First-principles data

Calculations on BaNiSr in C2/m with r²SCAN (remark: the magnetic order is undecided) yield a largest local moment of 0.40 μB, a saturation magnetisation μ_0M_s of 0.00 T, a magnitude of the spin polarization at the Fermi level of 0.00 % and a min(E<sub>non</sub>-FM) − E<sub>FM</sub> of -4 meV per magnetic atom.

With r2SCAN+U, we obtain for Ba<sub>15</sub>CoCu<sub>8</sub>O<sub>24</sub> in P1 a largest local moment of 2.50 μB, a saturation magnetisation μ_0M_s of 0.00 T and a min(E<sub>non</sub>-FM) − E<sub>FM</sub> of -4 meV per magnetic atom.

Calculations on Ge<sub>2</sub>La<sub>2</sub>OSc<sub>2</sub> in I4/mmm with r2SCAN+rVV10 yield a largest local moment of 0.18 μB, a saturation magnetisation μ_0M_s of 0.13 T and a magnitude of the spin polarization at the Fermi level of 43 %.

With r²SCAN, we obtain for Fe<sub>4</sub>Ge in I4/m a largest local moment of 2.70 μB, a saturation magnetisation μ_0M_s of 1.97 T, a magnitude of the spin polarization at the Fermi level of 34 % and a min(E<sub>non</sub>-FM) − E<sub>FM</sub> of 73 meV per magnetic atom.

Calculations on Fe<sub>5</sub>Pd<sub>7</sub> in P4/mmm with GGA-PBEsol yield a largest local moment of 3.23 μB, a saturation magnetisation μ_0M_s of 1.24 T, a magnitude of the spin polarization at the Fermi level of 58 % and a min(E<sub>non</sub>-FM) − E<sub>FM</sub> of 37 meV per magnetic atom.

Experimentally, Lu2MnNiO6 (P21/c) has a saturation moment per atom of 0.52 μB (2.5 K, magnetometry). Calculations on monoclinic double perovskite Lu<sub>2</sub>MnNiO<sub>6</sub> with r2SCAN+U+rVV10 yield a largest local moment of 2.69 μB, a saturation magnetisation μ_0M_s of 0.56 T and a min(E<sub>non</sub>-FM) − E<sub>FM</sub> of 8 meV per magnetic atom.

With r2SCANh, we obtain for O<sub>16</sub>PdZn<sub>15</sub> in Cm (remark: the magnetic order is undecided) a largest local moment of 1.18 μB and a saturation magnetisation μ_0M_s of 0.06 T.

Calculations on CaCu3Ga2Sb2O12 in Pn-3 with r²SCAN yield a largest local moment of 0.68 μB, a saturation magnetisation μ_0M_s of 0.17 T and a min(E<sub>non</sub>-FM) − E<sub>FM</sub> of 1 meV per magnetic atom.

With r2SCAN+U, we obtain for O<sub>7</sub>SbVY<sub>2</sub> in Imma (remark: the magnetic order is undecided) a largest local moment of 1.56 μB, a saturation magnetisation μ_0M_s of 0.17 T and a min(E<sub>non</sub>-FM) − E<sub>FM</sub> of 0.0 meV per magnetic atom.

With r²SCAN, we obtain for TcCo5Al2 in I4/mmm a largest local moment of 2.04 μB, a saturation magnetisation μ_0M_s of 0.99 T, a magnitude of the spin polarization at the Fermi level of 26 % and a min(E<sub>non</sub>-FM) − E<sub>FM</sub> of 45 meV per magnetic atom.

With r2SCAN+rVV10, we obtain for AgCrP2Se6 in C2 (remark: the magnetic order is undecided) a largest local moment of 2.92 μB, a saturation magnetisation μ_0M_s of 0.15 T and a min(E<sub>non</sub>-FM) − E<sub>FM</sub> of 0.0 meV per magnetic atom.

With r²SCAN, we obtain for O<sub>5</sub>Sr<sub>2</sub>Ti<sub>2</sub> in P4/mmm a largest local moment of 0.23 μB, a saturation magnetisation μ_0M_s of 0.00 T, a magnitude of the spin polarization at the Fermi level of 0.00 % and a min(E<sub>non</sub>-FM) − E<sub>FM</sub> of -9 meV per magnetic atom.

Calculations on Zr2Zn3Al in R-3m with r²SCAN yield a largest local moment of 0.54 μB, a saturation magnetisation μ_0M_s of 0.00 T, a magnitude of the spin polarization at the Fermi level of 0.00 % and a min(E<sub>non</sub>-FM) − E<sub>FM</sub> of -5 meV per magnetic atom.

With r²SCAN, we obtain for PrCoSi in P4/nmm (remark: 4f moments left out) a largest local moment of 0.85 μB, a saturation magnetisation μ_0M_s of 0.00 T, a magnitude of the spin polarization at the Fermi level of 0.00 % and a min(E<sub>non</sub>-FM) − E<sub>FM</sub> of -9 meV per magnetic atom.

Calculations on Magnéli phase V5O9 in P-1 with r2SCANh yield a largest local moment of 1.45 μB, a saturation magnetisation μ_0M_s of 0.58 T and a min(E<sub>non</sub>-FM) − E<sub>FM</sub> of 3 meV per magnetic atom.

Calculations on LiNi<sub>3</sub>O<sub>4</sub> in C2/m with r2SCAN+U yield a largest local moment of 1.66 μB, a saturation magnetisation μ_0M_s of 0.17 T and a min(E<sub>non</sub>-FM) − E<sub>FM</sub> of -48 meV per magnetic atom.